crystal & space group & case & method & remark & result & experimental value \\
\hline
La2VN3 & Immm, orthorhombic & double counting: fixed, bands: pbesol, kelvin: 600 & PBEsol+DMFT at 600 K with a fixed double counting & - & magnetic-ion contribution to the states at the poorer edge of the DMFT gap (0 if there is no gap or a wide band sets it) 0.00 % & - \\
BiPtTiO6 & P312, trigonal & - & r2SCAN+rVV10 & - & average volume per atom 12.2 A^3/atom & - \\
SnSi2O5 & P-1, triclinic & - & r2SCAN+rVV10 & - & E_form -2.63 eV atom⁻¹ & - \\
BaMoS3 & P21/m, monoclinic & - & r²SCAN & - & average volume per atom 26.1 A^3/atom & - \\
Li3MoO4(OH) & P-1, triclinic & - & r²SCAN & - & ρ 3.62 g/cm³; decomposition energy (negative if stable) 37 meV per atom; E_coh per atom 4.77 eV atom⁻¹ & - \\
iron(III) oxide-hydroxide & R3m, rhombohedral & - & r2SCAN+U & - & average volume per atom 9.4 A^3/atom & FeO(OH) (Cmc21): volume 9.31 Å³/atom (diffraction) \\
Fe2WO6 & R3m, rhombohedral & - & r2SCAN+U & - & E_form -1.78 eV atom⁻¹ & - \\
Ag2HfIrO5 & P21/c, monoclinic & - & r²SCAN & the magnetic order is undecided & site magnetic moment (max.) 0.61 μ_B; saturation magnetization 0.19 T; unsigned degree of spin polarisation at EF 51 %; energetic preference for ferromagnetism over the lowest-lying alternative ordering 2 meV per magnetic atom & - \\
BaAg3GaSe4 & C2/m, monoclinic & - & r²SCAN & - & magnetization M 0.00 μB/atom & - \\
CoNi5Al2 & Amm2, orthorhombic & - & r²SCAN & the magnetic order is undecided & magnetization M 0.00 μB/atom & - \\
Cu3InO3 & P-1, triclinic & - & r²SCAN & - & ρ 6.79 g/cm³; decomposition energy (negative if stable) 90 meV per atom; E_coh per atom 4.13 eV atom⁻¹ & - \\
CrSn2O6 & Pbcn, orthorhombic & - & r2SCAN+U+rVV10 & - & average volume per atom 10.9 A^3/atom & - \\
SrCu2F6 & C2/c, monoclinic & - & r²SCAN & - & ρ 4.60 g/cm³; decomposition energy (negative if stable) 9 meV per atom; E_coh per atom 4.29 eV atom⁻¹ & - \\
CuMgV2O6 & P-1, triclinic & - & r2SCAN+U & - & ρ 4.32 g/cm³; decomposition energy (negative if stable) 18 meV per atom & - \\
NbMoMn4InSn & P4/mmm, tetragonal & - & r²SCAN & - & magnetization M 1.39 μB/atom & - \\
EuTa2S6 & I4/mmm, tetragonal & - & r²SCAN & - & E_form -1.23 eV atom⁻¹ & - \\